Calculations on ScLiS₂ [#156] with PBE+D3(BJ) yield a V/N of 20.3 Å^3/atom. Calculations on ordered PbZr₀.₅Ti₀.₅O₃ [#107] (ε_biax = +1% in the (100) plane) with PET-OMAD-S (machine-learned potential) yield a V/N of 13.5 Å^3/atom. With r2SCAN, we obtain for CdZnMg₄O₆ [#6] (ε_biax = +1% in the (001) plane) a V/N of 10.2 Å^3/atom. Calculations on HgY₂P₂Br₂ [#160] with PET-OMat-S (machine-learned potential) yield a V/N of 30.3 Å^3/atom. Measurements on V3Si (Pm-3n) at ambient pressure find a volume of 13.15 Å³/atom (diffraction). With PBEsol, we obtain for cubic V₃Si (at 4 GPa) a V/N of 12.3 Å^3/atom. With PBEsol, we obtain for AgNb [#123] (ε_biax = -1.5% in the (001) plane) a V/N of 16.6 Å^3/atom. With r2SCAN, we obtain for Nb₅HfN₆ [#155] a V/N of 10.8 Å^3/atom. Calculations on Si₂GeC [#115] (+1.6% [110] uniaxial strain) with PET-OMat-S (machine-learned potential) yield a V/N of 15.4 Å^3/atom.